{"formula": "rhombohedral BaHfAs₂", "sg": "R-3m", "case": "(11-20)-oriented surface, 8.0 Å film", "xc": "DFT-PBEsol", "electron affinity χ [eV]": 3.26}
{"formula": "NiFe2Se4", "sg": "C2/m", "xc": "DFT-PBEsol", "lattice constant a [Å]": 12.05, "unit-cell edge length b [Å]": 3.473, "unit-cell parameter c [Å]": 5.845, "mass per unit volume [g/cm³]": 7.441, "average nearest-neighbour interatomic distance [Å]": 2.358, "β angle of the conventional unit cell [deg]": 117.4, "lab value": "b = 3.54 Å (X-ray diffraction, on the paper's own axes)"}
{"formula": "AlB2-type YB₂", "sg": "P6/mmm", "case": "substitutional Lu on the Y site, 1 in 8", "xc": "DFT-r2SCAN", "ΔE_sub [eV]": -0.27}
{"formula": "PbTaNbV2O11", "sg": "R3m", "xc": "DD-RSH-CAM", "theoretical band gap [eV]": 5.04}
{"formula": "tetragonal SrIr₂Si₂", "sg": "I4/mmm", "case": "(100)-oriented surface, 16.4 Å film", "xc": "DFT-r2SCAN", "average nearest-neighbour interatomic distance [Å]": 2.523, "height difference between the highest and lowest nuclei in the film [Å]": 15.25, "closest atom–atom distance [Å]": 2.278}
{"formula": "trigonal ZrTa₂SiC₄", "sg": "P3m1", "xc": "SCAN+rVV10", "mean density of states in a window of roughly ±0.4 eV centred on E_F [states/eV per atom]": 0.430}
{"formula": "orthorhombic WSnS₃Te", "sg": "Imm2", "case": "(110)-oriented surface, 10.5 Å film", "xc": "DFT-PBEsol", "specific surface energy [J m⁻²]": 0.33}
{"formula": "VZnGa2", "case": "(100) film, about 9 Å thick, with Mo for the outermost V", "xc": "DFT-HSE06", "magnetic moment per atom [μ_B/atom]": 0.26}